At the DFT (PBE) level, a neutral O interstitial in rhombohedral Bi (periodic cell with 32 atoms) shows a largest shift of a host atom of 0.735 Å.
At the DFT (PBE) level, the (110) surface of MnNiAs [F-43m] (6.0 Å film) shows a net moment of 1.33 μB per atom.
According to DFT-LDA, CoAg [P-6m2] has a volume of 13.3 Å³ per atom.
At the LDA+U level, DyMn$_{2}$Si$_{2}$ [I4/mmm, #139] shows a theoretical band gap of 0.00 eV.
According to DFT (PBEsol), the rock salt CsCl(001) surface [Fm$\bar{3}$m, #225] (6.9 Å slab) has a surface energy of 0.09 J/m².
According to DFT (PBEsol), the Tl$_{2}$VCS(11$\bar{2}$0) surface [P$\bar{6}$m2, #187] (6.9 Å slab) has a work function of 3.51 eV.
At the DFT (PBE) level, a substitutional Al impurity at the Cd site in CdZnNbVO$_{7}$ [P1, #1] (1 of 4 replaced) (remark: doubtful) shows a largest spin moment on one atom of 0.612 μB.
At the DFT (PBEsol) level, TaVN$_{2}$ [P3m1, #156] shows a volume of 11.6 Å³ per atom.
Measurements on CaAgP (P-62m) find a = 7.045, c = 4.174 Å (diffraction). At the r2SCAN meta-GGA level, CaAgP [P$\bar{6}$2m, #189] shows a lattice constant a of 7.030 Å, a lattice constant c of 4.184 Å, a density of 4.977 g/cm³, a mean distance to the nearest neighbour of 2.757 Å and a mean distance from P to its 9 nearest neighbours of 2.850 Å.
According to HSE06@PBE, a two-dimensional (2D) nanosheet of SnPtS$_{3}$Se [Pm, #6] (layer number N = 1) (remark: doubtful) has an ionization potential of 6.77 eV.
According to DFT (PBE), the CsVAs$_{2}$Te$_{7}$(100) surface [C2, #5] (5.3 Å slab) has an ionization potential of 4.71 eV.
At the WC level, the MnVO$_{4}$(100) surface [Pmn2$_{1}$, #31] (8.6 Å slab) shows an electron affinity of 5.32 eV.
According to PBE+D3(BJ), a neutral Sn-on-Te antisite defect (next to 2 Hf and 1 Sn) in HfSnSe$_{2}$Te$_{2}$ [Pm, #6] (periodic cell with 24 atoms) (remark: doubtful: the average over energy may be far from the value at the Fermi level itself, and can even change the other way) has a density of states within about 0.4 eV of the Fermi level of 0.263 states/eV per atom.
According to SCAN, Si2GeO6 [C222] (remark: doubtful: it includes the strain energy of another functional's geometry) has an energy of mixing from SiO2 and GeO2 in the P6222 structure of 4.613 meV/atom.
At the PET-OMat-S (machine-learned potential) level, MgMn$_{6}$Sn$_{5}$Ge [P6mm, #183] shows a volume of 17.2 Å³ per atom.
At the r2SCAN meta-GGA level, a neutral vacant Se site in Na$_{2}$SeO$_{4}$ [Fddd, #70] (periodic cell with 28 atoms) shows a theoretical widest gap near the Fermi level of 2.359 eV and a theoretical gap between filled and empty levels of 2.359 eV.
According to revTPSS, a neutral vacant F site in InF$_{3}$ [R$\bar{3}$c, #167] (periodic cell with 32 atoms) (remark: doubtful) has a net spin moment of the cell of 0.481 μB and a largest spin moment on one atom of 0.072 μB.
Experiment gives ZnGeN2 (Pna21) a volume of 11.40 Å³/atom (diffraction). At the DFT (PBE) level, ZnGeN$_{2}$ [R3m, #160] shows a volume of 11.9 Å³ per atom.
According to DFT (PBEsol), a substitutional C impurity at the N site (site 1 of 2) in β-Ge$_{3}$N$_{4}$ (doped with 6.25% carbon) has a net spin moment of the cell of 1 μB and a largest spin moment on one atom of 0.243 μB.
At the DFT (PBEsol) level, the (11-20) surface of InGaAlSb3 [P3m1] (8.9 Å film) shows an electron affinity of 4.02 eV.
At the r2SCAN meta-GGA level, the (100) surface of ThCoSi3 [I4mm] (12.4 Å film) shows a surface energy of 1.41 J/m².
At the r2SCAN meta-GGA level, Ti substituting for Hf in HfZrCN [P3m1] (1 in 9) shows a lattice constant a of 3.196 Å, a lattice constant c of 5.515 Å, a mean distance from the doped site to its 6 nearest neighbours of 2.263 Å and a change in volume per atom of -0.831 %.
At the DFT (PBEsol) level, Sr2TiMnO6 [P4/mmm] shows an energy of formation of -2.84 eV per atom.
According to DFT (PBEsol), a substitutional Cu impurity at the Co site (next to 4 Co, 4 Fe and 4 Ni) in MnFeCo$_{3}$Ni$_{3}$ [P$\bar{4}$m2, #115] (doped with 8.33% copper) has a lattice constant a of 3.521 Å, a lattice constant c of 6.875 Å, a mean distance from the doped site to its 12 nearest neighbours of 2.474 Å and a change in volume per atom of 0.483 %.